Crystal & Symmetry & Case & Method & Remark & Result & experimental value \\
\hline
ordered Sc$_{0.5}$Al$_{0.5}$N & P-4m2, tetragonal & on the lattice of GaAlN2 & DFT-PBE & - & hole mass (harmonic mean over directions) 1.716 m_e & - \\
alpha-GeTe & - & -1% biaxial strain in the (0001) plane & DFT-PBE & without LO-TO splitting & top optical phonon 139 cm⁻¹ & unstrained GeTe (rhombohedral, R3m): highest zone-centre phonon = 123 cm⁻¹ (A1 mode, Raman) \\
ordered Mg$_{0.5}$Zn$_{0.5}$O & P-6m2, hexagonal & -3% biaxial strain in the (0001) plane & CHGNet 0.3.0 (machine-learned potential) & - & volume 11.3 Å³ per atom & - \\
BInPSb & R3m, rhombohedral & - & r2SCAN+rVV10 & - & lowest optical phonon at the zone centre (negative if imaginary) 66.21 cm⁻¹ & - \\
ordered CsI$_{0.5}$Cl$_{0.5}$ & P4/mmm, tetragonal & - & DFT-PBE & - & volume 42.0 Å³ per atom & - \\
chalcopyrite LiGaTe2 & I-42d & at 0.5 GPa & HSE06@PBE & - & calculated smallest direct gap 2.587 eV & LiGaTe2 (chalcopyrite, I-42d) at ambient pressure: band gap = 2.31 eV \\
GaIn$_2$Sb$_3$ & I-4m2, tetragonal & - & DFT-PBEsol & - & shear modulus (Hill average) 22.58 GPa; Young's modulus (Hill average) 58.06 GPa; elastic constant C11 78.45 GPa; elastic constant C12 21.83 GPa; elastic constant C13 34.87 GPa; elastic constant C33 66.17 GPa & - \\
GaN & - & -1% biaxial strain in the (0001) plane & DFT-PBEsol & - & bulk modulus 203 GPa & unstrained GaN (P63mc): bulk modulus = 202.4 GPa (experimental value quoted from Tsuchiya et al.) \\